| Formula | Space group | System | Functional | Mean atomic volume [Å³ per atom] | measured |
|---|---|---|---|---|---|
| Mo2Re | Fmmm | - | PET-OMat-S (machine-learned potential) | 15.5 | - |
| Zr₂WGe₆ | C222 | - | PET-OMat-S (machine-learned potential) | 17.3 | - |
| CdCl₂ | P4₂/mnm | - | PET-OMat-S (machine-learned potential) | 26.6 | CdCl2 (R-3m): volume 24.94 Å³/atom (diffraction) |
| In₃GaAs₃Sb | Pm | - | DFT (PBEsol) | 28.3 | - |
| AlB₃As₄ | Imm2 | - | PBE+D3(BJ) | 19.1 | - |
| TiTa₂Al₉ | Fmmm | - | PET-OMat-S (machine-learned potential) | 15.9 | - |
| body-centered cubic Au | - | - | revPBE | 18.7 | Au (Fm-3m): volume 16.88 Å³/atom (293 K, diffraction) |
| VNbO₄ | Cmmm | -1.5% uniaxial strain along [100] | MACE-MPA-0 (machine-learned potential) | 11.5 | - |
| LiInO2 | I41/amd | +2.4% biaxial strain in the (001) plane | PET-OMAD-S (machine-learned potential) | 11.1 | - |
| arsenopyrite-type CoSb₂ | - | - | MACE-MPA-0 (machine-learned potential) | 20.5 | - |
| SbBr₃ | P6₃ | - | AM05 | 42.3 | SbBr3 (P212121): volume 34.39 Å³/atom (diffraction) |
| Ta₂Ga | P6₃/mmc | - | MACE-MPA-0 (machine-learned potential) | 17.0 | - |
| wurtzite InSb | P63mc | -0.5% biaxial strain in the (0001) plane | PET-OMAD-S+D3(BJ) (machine-learned potential) | 33.1 | unstrained InSb (F-43m): volume 33.85 Å³/atom (diffraction) |
| Sn₃Pb₃C₄Ge₂ | P3m1 | - | DFT-LDA | 20.8 | - |
| Li₂TaPO₆ | R3 | - | SevenNet-0 (machine-learned potential) | 9.1 | - |
| ScAlN₂ | P4/mmm | - | DFT (PBEsol) | 9.9 | - |
| CuIn | R-3m | - | DFT-LDA | 16.8 | - |
| Cs₂ClBr | C2/m | +1.6% biaxial strain in the (001) plane | DFT (PBE) | 48.2 | - |
| In₅P₄As | I4̄m2 | -0.75% biaxial strain in the (001) plane | DFT (PBE) | 26.9 | - |
| Re2MoO9 | Cmmm | at 9 GPa | DFT (PBEsol) | 14.1 | - |
| TaVO4 | Cmmm | - | DFT (PBE) | 11.3 | - |
| LiAg3Ir2O6 | C2/m | -3% uniaxial strain along [010] | MACE-MPA-0 (machine-learned potential) | 12.9 | unstrained LiAg3Ir2O6 (C2/m): volume 12.60 Å³/atom (298 K, diffraction) |
| Sc₂InAlN₄ | R3m | +1.5% biaxial strain in the (0001) plane | PET-MAD-S 1.6 (machine-learned potential) | 11.1 | - |
| cubic perovskite KMnF₃ | - | - | DFT (PBEsol) | 14.4 | volume 14.65 Å³/atom (293 K, diffraction) |